Q: What does WC give for the (101̄0) 1T-palladium ditelluride surface (d_slab = 10.6 Å)?
A: The calculated bandgap energy is 0.00 eV.
As measured, bulk PdTe2 (P-3m1) has a band gap of 0 eV (a metal, no gap).

Task: estimate the GLLB-SC result for the (0001) β-silicon nitride surface (P6₃/m) (d_slab = 4.4 Å).
Answer: calculated bandgap energy 3.39 eV
As measured, bulk Si3N4 (amorphous) has a band gap of 5.0 eV (stoichiometric).

Task: estimate the HSE06@PBE result for layered hexagonal aluminum nitride.
Answer: calculated bandgap energy 4.52 eV
In the lab, AlN (2H, P63mc) shows a band gap of 6.2 eV (direct).

Q: What does HSE give for cubic PbZrO3 (Pm-3m)?
A: The calculated bandgap energy is 3.48 eV.

Task: estimate the r²SCAN result for the (100) surface of tetragonal WO3 (P4/ncc) (10.5 Å film).
Answer: calculated bandgap energy 1.75 eV
In the lab, bulk WO3 (P21/c) shows a band gap of 2.7 eV.

Q: What does GGA-PBE give for the (11-20) surface of AgCuCl2 (P3m1) (7.9 Å film)?
A: The calculated bandgap energy is 1.37 eV.

Q: What does WC give for the (110) surface of WMo (P4/mmm) (9.0 Å film)?
A: The calculated bandgap energy is 0.00 eV.

Q: What does HSE06@PBE give for carbon (C) (Fd3̄m)?
A: The calculated bandgap energy is 5.27 eV.
In the lab, it shows a band gap of 5.4 eV (diamond, 0 K).

Q: What does SCAN give for TiCoGe (P31m)?
A: The calculated bandgap energy is 0.00 eV.

Task: estimate the HSE06@PBE result for a 2D sheet of NbSeSBr₂ (P1̄) (1L).
Answer: calculated bandgap energy 2.33 eV

Q: What does HSE give for the (112̄0) GaAl₄P₄As surface (R3m) (d_slab = 7.8 Å)?
A: The calculated bandgap energy is 2.04 eV.

Q: What does r²SCAN give for InAlPSb (P3m1)?
A: The calculated bandgap energy is 0.00 eV.

Q: What does GGA-PBEsol give for the (010) Pt₂GeSi surface (P2₁/m) (d_slab = 3.7 Å)?
A: The calculated bandgap energy is 0.00 eV.

Q: What does GGA-PBEsol give for the (010) SrCaH₄ surface (Pmc2₁) (d_slab = 13.9 Å)?
A: The calculated bandgap energy is 2.77 eV.

Q: What does r²SCAN give for the (001) surface of iron tetraboride (FeB₄) (Pnnm) (d_slab = 9.0 Å) (remark: doubtful)?
A: The calculated bandgap energy is 0.00 eV.
Experiment gives bulk FeB4 (Pnnm) a band gap of 0 eV (a metal, no gap).

Task: estimate the GGA-PBEsol result for RuCoNiPdSi₈ (R3m).
Answer: calculated bandgap energy 0.00 eV

Task: estimate the GGA-PBEsol result for the (010) In₂GaAl₃P₃As₃ surface (Cm) (d_slab = 12.1 Å).
Answer: calculated bandgap energy 1.06 eV

Q: What does HSE06@PBE give for the (112̄0) Al₂BAs₃ surface (P3m1) (d_slab = 9.5 Å)?
A: The calculated bandgap energy is 1.14 eV.

Task: estimate the LDA result for ZnCd₂F₂Br₄ (I4/mmm).
Answer: calculated bandgap energy 1.61 eV

Q: What does GGA-PBEsol give for rock-salt AgCl (Fm-3m)?
A: The calculated bandgap energy is 0.70 eV.
Experiment gives it a band gap of 3.2 eV (indirect).

Q: What does HSE06@PBE give for a slab model of the (110) surface of gallium nitride (GaN) (thickness ≈ 8 Å, Al substituted for the outermost Ga)?
A: The calculated bandgap energy is 2.94 eV.

Q: What does HSE give for Sr₂HfZrO₆ (P4/mbm)?
A: The calculated bandgap energy is 5.45 eV.

Task: estimate the HSE06@PBE result for Cd₃Zn₂Se₄Te (Cm).
Answer: calculated bandgap energy 1.37 eV

Task: estimate the HSE result for LiScTeSe (R3m).
Answer: calculated bandgap energy 1.70 eV

Q: What does MS2 give for the (101̄0) wurtzite aluminum phosphide surface (P6₃mc) (d_slab = 13.4 Å)?
A: The calculated bandgap energy is 2.14 eV.
As measured, bulk AlP (F-43m) has a band gap of 2.45 eV (300 K).

Q: What does HSE06@PBE give for the (11-20) surface of Cd2HgS2Se (P3m1) (8.5 Å film)?
A: The calculated bandgap energy is 1.96 eV.

Task: estimate the GGA-PBEsol result for a (100) film of CoGe (about 11 Å thick, with Ni for the outermost Co).
Answer: calculated bandgap energy 0.00 eV

Task: estimate the LDA result for a 2D sheet of Sn₄Se₅S₃ (Cm) (layer count 3).
Answer: calculated bandgap energy 0.64 eV

Task: estimate the GGA-PBE result for the (101̄0) 2H-gallium arsenide surface (d_slab = 7.0 Å).
Answer: calculated bandgap energy 1.10 eV
In experiments on bulk GaAs (sphalerite, F-43m), the band gap is 1.42 eV (298 K).

Q: What does HSE give for a 2D sheet of arsenic triselenide (As₂Se₃) (C2/m) (1L)?
A: The calculated bandgap energy is 1.29 eV.
In the lab, bulk As2Se3 (amorphous) shows an optical gap of 1.76 eV (Tauc plot).

Q: What does HSE give for the (110) surface of zinc telluride (ZnTe) (F4̄3m) (d_slab = 8.7 Å)?
A: The calculated bandgap energy is 2.62 eV.
Measurements on bulk ZnTe (cubic, F-43m) find a band gap of 2.25 eV (300 K).

Task: estimate the GGA-PBE result for the (112̄0) Hg₂SSe surface (P3m1) (d_slab = 6.4 Å).
Answer: calculated bandgap energy 1.28 eV